Computed values

Al5SiS4 (I4/m, tetragonal), at a pressure of 8 GPa / PET-MAD-S 1.6 (machine-learned potential) / V/N 15 Å³/atom
NiRhPdGa (F-43m, cubic) / PBEsol / V/N 13 Å³/atom
Pb4Bi4Se5Te5 (Pm, monoclinic), (001)-plane biaxial strain: +0.8% / rev-vdW-DF2 / V/N 32 Å³/atom
Ba2PtCuSb2 (P-6m2, hexagonal), (0001)-plane biaxial strain: -3% / r2SCAN / V/N 28 Å³/atom
Cd2SnPbPAs3 (P1) / r2SCAN / V/N 28 Å³/atom
Sc2SbS (R-3m, rhombohedral) / PBEsol / V/N 20 Å³/atom
beta-SnS (Cmcm) / r2SCAN+rVV10 / V/N 24 Å³/atom; vs experiment: SnS (Pnma): volume = 24.54 Å³/atom (diffraction)
La4In5Te13 (Pbam, orthorhombic) / LDA / V/N 32 Å³/atom
cesium bromodichloride (CsBrCl2) (P63/mmc, hexagonal) / HSE06 / V/N 52 Å³/atom
Ti5Rh4Al (P4/mmm, tetragonal) / r2SCAN / V/N 15 Å³/atom
Sr2Ru2CP2 (C2/m, monoclinic) / PBEsol / V/N 18 Å³/atom
SrCaP4 (C2, monoclinic) / PBEsol / V/N 21 Å³/atom
NaCuSe (Cmme, orthorhombic), (001)-plane biaxial strain: -1% / PBEsol / V/N 24 Å³/atom; vs experiment: unstrained NaCuSe (P4/nmm): volume = 19.11 Å³/atom (diffraction)
V4Pd5Pt3 (C2, monoclinic), (001)-plane biaxial strain: +1.5% / PBEsol / V/N 14 Å³/atom
RbPaF6 (Cmme), at 2.5 GPa / rVV10 / V/N 17 Å³/atom; vs experiment: RbPaF6 (Cmme) at ambient pressure: volume = 17.73 Å³/atom (diffraction)
Pt2AgIn4 (R-3m, rhombohedral) / MACE-MPA-0 (machine-learned potential) / V/N 23 Å³/atom
Ta2AlC MAX phase (P63/mmc, hexagonal), at a pressure of 15 GPa / HSE06 / V/N 13 Å³/atom
TiPt3Au2 (Cmmm, orthorhombic) / r2SCAN+rVV10 / V/N 16 Å³/atom
bismuth disulfide (BiS2) (C2/m, monoclinic), at a pressure of 1 GPa / PBEsol / V/N 23 Å³/atom
Pb3SeTe2 (Cmmm, orthorhombic), at a pressure of 4 GPa / r2SCAN / V/N 28 Å³/atom
IrNi6Cu (P4/mmm, tetragonal) / HSE06 / V/N 12 Å³/atom
Y2Pt4ZnGa3 (P-4m2, tetragonal), under uniaxial strain of -3.6% in the [110] direction / r2SCAN / V/N 18 Å³/atom
LaBiCu2O4 (P-3m1, trigonal) / LDA / V/N 17 Å³/atom
Co5GaAl4 (P4/mmm, tetragonal) / PBEsol / V/N 11 Å³/atom
Cd2HgS2Te (Cm, monoclinic), at a pressure of 2 GPa / PET-OMat-S (machine-learned potential) / V/N 28 Å³/atom
Ti2Ru2CoCuAl2 (P-4m2, tetragonal) / HSE06 / V/N 13 Å³/atom
V2MnSn5Si (C2, monoclinic), (001)-plane biaxial strain: +1.2% / r2SCAN / V/N 20 Å³/atom
VMoPtNi (Pmmm, orthorhombic) / r2SCAN / V/N 13 Å³/atom
C15 NbCr2 (Fd-3m, cubic), under uniaxial strain of -1% in the [110] direction / r2SCAN / V/N 14 Å³/atom; vs experiment: unstrained NbCr2 (Fd-3m): volume = 14.13 Å³/atom (diffraction)
Os2Al3Ga (C2, monoclinic) / PET-OMat-S (machine-learned potential) / V/N 14 Å³/atom
cerium(III) nitride (CeN) (Fm-3m, cubic) / PBEsol / V/N 16 Å³/atom; vs experiment: volume = 15.73 Å³/atom (diffraction)
Ru4CoPtAl6 (P4/mmm), +1% biaxial strain in the (001) plane / PET-OMat-S (machine-learned potential) / V/N 14 Å³/atom